Calculated properties

ThP₂ (Pnma)
functional: r²SCAN+rVV10, from the Fermi surface
mean plasma frequency: 1.08 eV

NaCaLaF₆ (P3)
functional: r2SCAN
formation energy: -4.07 eV per atom

CoTaO₄ (I4₁md)
functional: r2SCAN
density: 8.22 g/cm³
energy above competing phases: 65 meV/atom
cohesive energy: 6.30 eV/atom

BaMgSi (P4/nmm)
functional: r2SCAN
theoretical band gap: 0.00 eV

O2-type LiCoO₂
functional: r²SCAN+U
remark: without LO-TO splitting
highest zone-center phonon frequency: 696 cm⁻¹
experiment: LiCoO2 (rhombohedral layered, R-3m): highest zone-centre phonon 595 cm⁻¹ (Raman spectroscopy)

Ca₂SnO₄ (Pbam), gap: HSE06, wavelength: 589, thickness: 500
functional: an independent-particle absorption spectrum (r²SCAN, shifted to HSE06's gap)
Abbe number: 40.8

Tl₂Mg₃Cl₆ (P-3m1)
functional: r²SCAN+rVV10
net magnetic moment: 0.00 μB per atom

CuPt-ordered GaAs₀.₅P₀.₅
functional: an independent-particle absorption spectrum (r²SCAN, shifted to HSE06's gap)
photon energy at which absorption reaches 1 per μm: 2.09 eV
electronic permittivity by independent particles: 9.66
spread of the onset of absorption between polarisations: 0.01 eV
theoretical height of the onset of absorption above the band gap: 0.23 eV

Ti₂MoC₃ (P6₃/mmc)
functional: r2SCAN
net magnetic moment: 0.00 μB per atom

K2Ti6O13 (C2/m)
functional: HSE06
theoretical band gap: 4.46 eV

Ti₅CuSb₂ (I4/mcm)
functional: r²SCAN+rVV10
formation energy: -0.46 eV per atom

Pb₃I₂Br₄ (P-3m1)
functional: r²SCAN+rVV10
formation energy: -0.92 eV per atom